indium nitride (InN); HSEsol; calculated minimum vertical band gap 0.507 eV [experimental value: band gap = 0.7 eV (photoluminescence)]
Bi2PbSnO6 [R-3]; GGA-PBEsol (remark: doubtful); harmonic mean of the directional hole effective masses 1.143 m_0
LiCu2H6 [P321]; PET-OMat-S (machine-learned potential); B0 60 GPa
KNaPdF4 [Fmm2]; SevenNet-l3i5+D3(BJ) (machine-learned potential); highest Γ-point phonon frequency of the simulation cell 418.6 cm^-1